formula; space group; case; method; remark; highest zone-center phonon [cm⁻¹]; observed
TiNi₄; #87; -; EAM (force field); without LO-TO splitting; 326; -
L10 NiFe; P4/mmm; -1.5% uniaxial strain along [100]; optPBE-vdW; without LO-TO splitting; 282; -
AsP; #164; at 6 GPa; vdW-DF-C09; without LO-TO splitting; 420; -
Ti₂Ru₃Al; #123; +3.6% (001) biaxial strain; HSE06; without LO-TO splitting; 380; -
NiAs-type scandium monotelluride; #194; (112̄0)-plane biaxial strain: +2%, cell clamped out of plane; MACE-MPA-0 (machine-learned potential); without LO-TO splitting; 155; -
NaPS; #11; -; LDA; without LO-TO splitting; 532; -
CaPd2AgZn2; P-3m1; -; LDA; without LO-TO splitting; 221; -
Rh2O3(II)-type indium sesquioxide; -; +1.5% (010) biaxial strain; PBE0-1/3; without LO-TO splitting; 624; unstrained In2O3 (cubic bixbyite, Ia-3): highest zone-centre phonon 636.2 cm⁻¹ (single crystal, 10 K, Raman spectroscopy)